Computed values

Compound	Space group	Method	Volume [Å³/atom]	lab value
Li$_{2}$HgI$_{4}$	P$\bar{4}$2m	PET-OMat-S (machine-learned potential)	38.5	-
rutile TiO$_{2}$	-	PET-OMAD-S+D3(BJ) (machine-learned potential)	10.2	volume = 10.38 Å³/atom (diffraction)
Ga$_{3}$AsSb$_{2}$	P3m1	PET-OMAD-S (machine-learned potential)	26.6	-
NaTl	Fd$\bar{3}$m	PBE	28.4	volume = 25.97 Å³/atom (diffraction)